formula & symmetry & system & method & remark & result & experimental value \\
\hline
cubic YPt$_5$ & F$\bar{4}$3m, cubic & - & HSE & - & calculated band gap 0.00 eV & - \\
rhombohedral RaNiBr$_6$ & R$\bar{3}$m, rhombohedral & - & HSE & doubtful & calculated smallest direct gap 0.720 eV & - \\
InGa3SbAs3 & Pm & - & GGA-PBEsol & - & volume 25.4 Å³/atom & - \\
rhombohedral CsTlO$_2$ & R$\bar{3}$m, rhombohedral & biaxially strained by -2.25% in the (0001) plane & GGA-PBEsol & without LO-TO splitting & top optical phonon 419 cm-1 & - \\
BaCa2O3 & Immm & - & WC & - & energy of formation -3.02 eV/atom & - \\
AgCd2InSe2S2 & Fmm2 & - & GGA-PBEsol & - & energy of formation -0.50 eV/atom & - \\
trigonal GaAl$_2$N$_3$ & P$\bar{3}$m1, trigonal & uniaxial ε_[11$\bar{2}$0] = +2%, ε$_⊥$ = 0 & B1WC & - & calculated smallest direct gap 5.240 eV & GaAl2N3 (alloy, P63mc): band gap 4.87 eV (film, optical transmittance and reflectance) \\
H4NF & P-43m & - & r²SCAN & - & static permittivity 7.7 & - \\